Formula & Space group & Case & Method & Remark & Calculated band gap [eV] & observed \\
\hline
LuSc3In2F14 & Imm2 & - & HSE06 hybrid DFT & - & 5.0 & - \\
O6 Sn1 Ta2 & C2/c & - & MS0 & - & 2.3 & - \\
InGa3P4 & P3m1 & -1% biaxial strain in the (10-10) plane & GAM & - & 1.3 & - \\
Y4AlS3 & I4/mmm & on the lattice of Y4InS3 & r2SCAN+SOC & - & 0.0 & - \\
Cr2 Lu1 O8 Y1 & I-4m2 & ferromagnetic & optB86b-vdW & - & 0.0 & - \\
Al1 Sn1 Ta4 & I422 & - & HSE06 hybrid DFT & - & 0.0 & - \\
O6 S2 Zr1 & P-3m1 & - & evGW@r2SCAN & - & 6.9 & - \\
Bi1 Cu2 O2 Se2 Y1 & Cmm2 & chemically ordered, Cmm2 & DFT (PBEsol) & - & 1.1 & - \\
1T-TiTe2 & P-3m1 & -3% biaxial strain in the (11-20) plane & rVV10 & - & 0.0 & unstrained TiTe2 (P-3m1): band gap 0 eV (metallic, no gap) \\
Co1 Ga1 Hf1 Rh1 & F-43m & [110], [001] shear strain component = +3.6% & rMS-RPBEl & - & 0.0 & - \\
Ir2 Ti2 Y1 & I4/mmm & - & HSE12 & - & 0.0 & - \\
Fe6 Ga1 In1 & P4/mmm & - & HSE06 hybrid DFT & doubtful: it relaxed to a cell whose proportions differ from the given one's by over 8% & 0.0 & - \\
Ba3LaCu4 & P4/mmm & - & HSE06 hybrid DFT & - & 0.0 & - \\
LaYO3 & R-3 & -0.75% biaxial strain in the (11-20) plane & r2SCAN meta-GGA & - & 4.5 & - \\
tetragonal BaWO₄ & - & - & WC & - & 4.7 & - \\
chalcopyrite CdGeP2 & I-42d & - & HSEsol & - & 1.6 & band gap 1.72 eV \\
Au1 I1 O2 Sr2 & R-3m & - & HSE06 hybrid DFT & - & 3.6 & - \\
Ag2 Ca1 S4 Si1 & Pmn2₁ & +3% (001) biaxial strain, out-of-plane dimension fixed & HSE06 hybrid DFT & - & 2.9 & - \\
C₆H₄BrNO & P2₁ & at p = 2 GPa & DFT-LDA & - & 0.7 & - \\
Au2 Br6 Ru1 & R-3 & - & HSE06 hybrid DFT & - & 0.0 & - \\
CaZr4N5 & I4/m & - & r2SCAN meta-GGA & - & 0.0 & - \\
C1 Cr1 N1 Ti3 & Amm2 & - & PBEsol+DMFT & - & 0.0 & - \\
C1 Hf2 N4 & P-3m1 & (0001) in-plane biaxial strain of +1% & r2SCAN meta-GGA & - & 2.8 & - \\
Cd6 Mg2 Sr1 & Immm & - & HSE03 & - & 0.0 & - \\
Mn3Pt5 & P2/m & +1% biaxial strain in the (001) plane & HISS & - & 0.0 & - \\
ε-Bi₂O₃ & Pccn & (001) in-plane biaxial strain of -1.2% & SCAN & - & 2.5 & unstrained Bi2O3 (P21/c): band gap 2.8 eV (approximate) \\
Be1 Ni1 S4 Zn2 & I-42m & - & HSE06 hybrid DFT & - & 0.0 & - \\
In6 O12 W1 & R-3 & (11-20) in-plane biaxial strain of +1.5% & HSE06 hybrid DFT & - & 3.5 & - \\
As2 Ga3 Sb1 & Immm & in the In₃As₂Sb lattice & DFT (PBEsol) & - & 0.0 & - \\
wolframite-type GaTaO₄ & P2/c & +3% (001) biaxial strain, out-of-plane dimension fixed & r2SCANh & - & 4.8 & unstrained GaTaO4 (P2/c): band gap 4.61 eV (powder, diffuse reflectance) \\
Al1 B1 Ga3 Sb5 & R3m & (0001) in-plane biaxial strain of +1% & HSE06 hybrid DFT & - & 0.0 & - \\
SrAgAl & P-62m & - & HSE12s & - & 0.0 & - \\